{"formula": "WMoSeS2Te", "case": "sheet", "xc": "r²SCAN", "remark": "doubtful", "conduction band minimum below the vacuum level [eV]": 4.56}
{"formula": "MgZnSSe(112̄0)", "sg": "R3m", "case": "film thickness 6.0 Å", "xc": "r²SCAN", "conduction band minimum below the vacuum level [eV]": 3.16}
{"formula": "Ta2O5", "sg": "Cmmm", "case": "(010) surface, 13.1 Å film", "xc": "PBE+rVV10L", "conduction band minimum below the vacuum level [eV]": 4.67, "experiment": "Ta2O5 (phase not stated): electron affinity 3.2 eV"}
{"formula": "InBr(010)", "sg": "Cmcm", "case": "film thickness 6.0 Å", "xc": "PBE", "conduction band minimum below the vacuum level [eV]": 2.64}
{"formula": "YScInN3", "sg": "Imm2", "case": "(010) surface, 7.0 Å film", "xc": "LDA", "conduction band minimum below the vacuum level [eV]": 2.89}
{"formula": "tetradymite-type Bi₂Se₂Te", "case": "atomically thin sheet, number of layers: 3", "xc": "PBE+D3(BJ)", "conduction band minimum below the vacuum level [eV]": 4.79}
{"formula": "SnGeSi", "sg": "P3m1", "case": "(11-20) surface, 8.3 Å film, hydrogen-capped", "xc": "optB86b-vdW", "conduction band minimum below the vacuum level [eV]": 3.66}
{"formula": "α-PbO2-type GeO₂(100)", "case": "film thickness 4.3 Å", "xc": "LDA", "conduction band minimum below the vacuum level [eV]": 6.54}
{"formula": "In4GaAs5", "sg": "R3m", "case": "(11-20) surface, 4.2 Å film", "xc": "PBEsol", "conduction band minimum below the vacuum level [eV]": 3.65}
{"formula": "ZrAsBr", "sg": "P3m1", "case": "atomically thin sheet, 1-layer-thick film", "xc": "PBEsol", "remark": "doubtful", "conduction band minimum below the vacuum level [eV]": 4.46}
{"formula": "Ga₂Al₃P₂As₃(100)", "sg": "Imm2", "case": "film thickness 6.0 Å", "xc": "PBE+D3(BJ)", "conduction band minimum below the vacuum level [eV]": 4.94}
{"formula": "HfO₂", "case": "(100) slab, approximately 8 Å thick, with S on the outermost O sites", "xc": "r²SCAN", "conduction band minimum below the vacuum level [eV]": 4.97}
{"formula": "Bi2Sb2Te5Se", "sg": "Cm", "case": "sheet, 2 layers", "xc": "HSE06", "remark": "doubtful", "conduction band minimum below the vacuum level [eV]": 4.65}
{"formula": "2H-InAs(101̄0)", "case": "film thickness 7.6 Å", "xc": "PBE", "conduction band minimum below the vacuum level [eV]": 4.14, "experiment": "InAs (cubic, F-43m): electron affinity 4.9 eV"}
{"formula": "α-GeS", "case": "atomically thin sheet, number of layers: 3", "xc": "LDA", "conduction band minimum below the vacuum level [eV]": 3.96, "experiment": "GeS (Pnma): electron affinity 4.11 eV (photoemission ionisation energy minus band gap)"}
{"formula": "ordered GaP₀.₆As₀.₄(112̄0)", "sg": "R3m", "case": "film thickness 4.0 Å", "xc": "r²SCAN+D4", "conduction band minimum below the vacuum level [eV]": 3.63}
{"formula": "CdBrI", "sg": "P3m1", "case": "atomically thin sheet, number of layers: 4", "xc": "PBE+D3(BJ)", "remark": "doubtful", "conduction band minimum below the vacuum level [eV]": 4.88}
{"formula": "SnSb₂Se₂Te₂", "sg": "R3m", "case": "atomically thin sheet, 1-layer-thick film", "xc": "LDA", "remark": "doubtful", "conduction band minimum below the vacuum level [eV]": 4.51}
{"formula": "wurtzite AlAs(101̄0)", "case": "film thickness 10.4 Å", "xc": "LAK", "conduction band minimum below the vacuum level [eV]": 3.52, "experiment": "AlAs (zincblende, F-43m): electron affinity 3.5 eV (298 K)"}
{"formula": "zinc-blende AlP", "sg": "F-43m", "case": "(110) surface, 5.8 Å film", "xc": "PBEsol", "conduction band minimum below the vacuum level [eV]": 5.26}
{"formula": "chalcopyrite CuAlSe₂(110)", "sg": "I4̄2d", "case": "film thickness 7.9 Å", "xc": "PBEsol", "conduction band minimum below the vacuum level [eV]": 4.04}
{"formula": "zinc-blende GaN", "sg": "F-43m", "case": "(110) surface, 11.3 Å film", "xc": "PBEsol+D3(BJ)", "conduction band minimum below the vacuum level [eV]": 4.40, "experiment": "GaN (P63mc): electron affinity 4.1 eV"}
{"formula": "zinc blende InSb(110)", "sg": "F4̄3m", "case": "film thickness 6.9 Å", "xc": "HSE06", "conduction band minimum below the vacuum level [eV]": 4.25, "experiment": "electron affinity 4.59 eV (single crystal, (110) face, photoelectric threshold minus gap)"}
{"formula": "ordered In₀.₅Ga₀.₅P(112̄0)", "sg": "P3m1", "case": "film thickness 6.1 Å", "xc": "PBEsol", "conduction band minimum below the vacuum level [eV]": 4.48}